Computed values

formula  space group  functional  remark  result  lab value
TiPtAuZn  I-4m2  MACE-MPA-0 (machine-learned potential)  doubtful: it relaxed to a cell whose proportions differ from the given one's by over 8%  volume per atom 16 Å³/atom  -
TiMo3  P4/mmm, No. 123  GGA-PBEsol  -  volume per atom 15 Å³/atom  -
L12 Mn3Ge  Pm-3m, No. 221  MS-PBEl  -  near-Fermi-level density of states (DOS, window half-width ≈ 0.2 eV) 0.883 states/eV per atom; mean Fermi velocity ⟨v_F⟩ 1.488 10⁵ m/s; spin polarization near the Fermi level -73.81 %; max. atomic spin moment m_s 2.303 μ_B  ordered moment 0.87 μB (powder, for Mn, saturation magnetisation per Mn)
MgLaY  I4mm, No. 107  GGA-PBEsol  -  volume per atom 30 Å³/atom  -
SrCaCu4Si4  Cmmm, No. 65  GGA-PBEsol  -  near-Fermi-level density of states (DOS, window half-width ≈ 0.4 eV) 0.323 states/eV per atom; G_Hill 61.46 GPa; VRH Young's modulus 152.7 GPa; highest zone-center phonon frequency of the computed cell 389.3 cm^-1; SrCu2Si2–CaCu2Si2 mixing energy (I4/mmm endmembers as reference) 4.501 meV atom⁻¹; ν (Hill average) 0.242  -
BaSe3  P-42_1m, No. 113  LDA  -  volume per atom 26 Å³/atom  volume 28.15 Å³/atom (diffraction)
Sc3Ag2  P-3m1, No. 164  GGA-PBEsol  without LO-TO splitting  ω_max(Γ) 211 cm^-1  -
Sc3PdAg2  P4/mmm, No. 123  GGA-PBEsol  -  ΔE_f -0.5 eV/atom  -